Computed values

Q: What does optPBE-vdW give for monoclinic GaCl in C2/m (remark: without LO-TO splitting)?
A: The highest zone-center phonon is 298 cm⁻¹.

As measured, TaAs2 (C2/m) has a highest zone-centre phonon of 286.3 cm⁻¹ (monoclinic, single crystal, 10 K, polarized Raman scattering).
Q: What does GGA-PBEsol give for TaAs2 in C2/m (remark: without LO-TO splitting)?
A: The highest zone-center phonon is 279 cm⁻¹.

Q: What does r²SCAN give for orthorhombic PbCl$_2$ (at p = 8 GPa) (remark: without LO-TO splitting)?
A: The highest zone-center phonon is 258 cm⁻¹.

Q: What does r²SCAN give for cubic La$_3$CdO in Pm-3m (remark: without LO-TO splitting)?
A: The highest zone-center phonon is 337 cm⁻¹.

Task: estimate the MACE-MPA-0 (machine-learned potential) result for B19 PtTi in Pmma (remark: without LO-TO splitting).
Answer: highest zone-center phonon 221 cm⁻¹

Task: estimate the GGA-PBEsol result for rhombohedral ZnHg$_3$S$_4$ in R3m (remark: without LO-TO splitting).
Answer: highest zone-center phonon 317 cm⁻¹

Q: What does PET-OMat-S+D3(BJ) (machine-learned potential) give for monoclinic Li$_2$TeIBr$_5$ in Cm (uniaxially strained by +2% along [100]) (remark: without LO-TO splitting)?
A: The highest zone-center phonon is 274 cm⁻¹.

Task: estimate the SevenNet-0 (machine-learned potential) result for CrB-type YGe ([010], [100] shear strain component = +2.4%) (remark: without LO-TO splitting).
Answer: highest zone-center phonon 155 cm⁻¹

Task: estimate the optB88-vdW result for monoclinic Li$_3$PTeSe$_3$ in Cm (remark: without LO-TO splitting).
Answer: highest zone-center phonon 408 cm⁻¹

Task: estimate the PET-OMat-S (machine-learned potential) result for ZrPtCoAl in F-43m (remark: not the ground state; without LO-TO splitting).
Answer: highest zone-center phonon 250 cm⁻¹

Task: estimate the GGA-PBEsol result for LiZrCu4 in F-43m (remark: without LO-TO splitting).
Answer: highest zone-center phonon 362 cm⁻¹

Q: What does GGA-PBEsol give for trigonal ZnSrS$_2$O$_8$ in P-3m1 (remark: without LO-TO splitting)?
A: The highest zone-center phonon is 1173 cm⁻¹.

Q: What does HSE06+D3 give for monoclinic ZrHfS$_4$ in P2/m (uniaxially strained by -2% along [010]) (remark: without LO-TO splitting)?
A: The highest zone-center phonon is 360 cm⁻¹.

Q: What does PET-OMAD-S (machine-learned potential) give for monoclinic ZnHgSeTe in Cc (remark: without LO-TO splitting)?
A: The highest zone-center phonon is 213 cm⁻¹.

Task: estimate the r²SCAN result for trigonal silver fulminate (AgNCO) (remark: without LO-TO splitting).
Answer: highest zone-center phonon 2175 cm⁻¹

Task: estimate the SevenNet-l3i5 (machine-learned potential) result for rhombohedral MnCaF$_6$ in R-3 (uniaxially strained by -3% along [0001]) (remark: without LO-TO splitting).
Answer: highest zone-center phonon 596 cm⁻¹

Q: What does SevenNet-l3i5+D3(BJ) (machine-learned potential) give for orthorhombic Zn$_3$MgF$_8$ in Immm (remark: without LO-TO splitting)?
A: The highest zone-center phonon is 500 cm⁻¹.

Q: What does BLYP give for MgHgTe2 in P-4m2 (-0.5% biaxial strain in the (001) plane) (remark: without LO-TO splitting)?
A: The highest zone-center phonon is 242 cm⁻¹.

Task: estimate the GGA-PBEsol result for tetragonal Ni$_2$TaSi$_2$ in I4/mmm (remark: without LO-TO splitting).
Answer: highest zone-center phonon 564 cm⁻¹

Task: estimate the r²SCAN result for K3H2F in P-3m1 (remark: without LO-TO splitting).
Answer: highest zone-center phonon 816 cm⁻¹

Task: estimate the SevenNet-l3i5 (machine-learned potential) result for tetragonal AlAg$_2$Y$_3$ in P4/mmm (remark: without LO-TO splitting).
Answer: highest zone-center phonon 236 cm⁻¹

Task: estimate the HSE result for orthorhombic InAlRaTe$_4$ in I222 (uniaxially strained by -2.4% along [100]) (remark: without LO-TO splitting).
Answer: highest zone-center phonon 317 cm⁻¹

Q: What does WC give for tetragonal AgY$_2$Cd in P4/mmm ((001) plane strained biaxially by +2.4%) (remark: without LO-TO splitting)?
A: The highest zone-center phonon is 154 cm⁻¹.

Task: estimate the MACE-MPA-0 (machine-learned potential) result for trigonal ZrSrSO$_6$ in P312 (remark: without LO-TO splitting).
Answer: highest zone-center phonon 712 cm⁻¹

Task: estimate the r²SCAN result for RuAu3 in Cmmm (on the lattice of RuRh3) (remark: without LO-TO splitting).
Answer: highest zone-center phonon 290 cm⁻¹

Q: What does PET-MAD-S 1.6 (machine-learned potential) give for tetragonal Cu$_2$Ag in I4/mcm (remark: without LO-TO splitting)?
A: The highest zone-center phonon is 268 cm⁻¹.

Q: What does r²SCAN give for rhombohedral AlSc$_2$Y$_2$N$_5$ in R3m (uniaxially strained by -2% along [1-100]) (remark: without LO-TO splitting)?
A: The highest zone-center phonon is 677 cm⁻¹.

Task: estimate the PET-MAD-S 1.6 (machine-learned potential) result for orthorhombic Ag$_4$Si in Cmmm (remark: without LO-TO splitting).
Answer: highest zone-center phonon 286 cm⁻¹

Q: What does SevenNet-0 (machine-learned potential) give for trigonal Cd$_2$Co$_2$Ge in P-3m1 (remark: without LO-TO splitting)?
A: The highest zone-center phonon is 201 cm⁻¹.

Task: estimate the r2SCAN+rVV10 result for trigonal In$_2$Sn$_2$STe$_4$ in P-3m1 (remark: without LO-TO splitting).
Answer: highest zone-center phonon 189 cm⁻¹

Q: What does MACE-MPA-0 (machine-learned potential) give for CaGa2P2O7 in R32 (remark: without LO-TO splitting)?
A: The highest zone-center phonon is 942 cm⁻¹.

Q: What does GGA-PBEsol give for cubic InFeMn$_2$ in F-43m (at the lattice parameters of Mn$_2$FeAl) (remark: doubtful; without LO-TO splitting)?
A: The highest zone-center phonon is 325 cm⁻¹.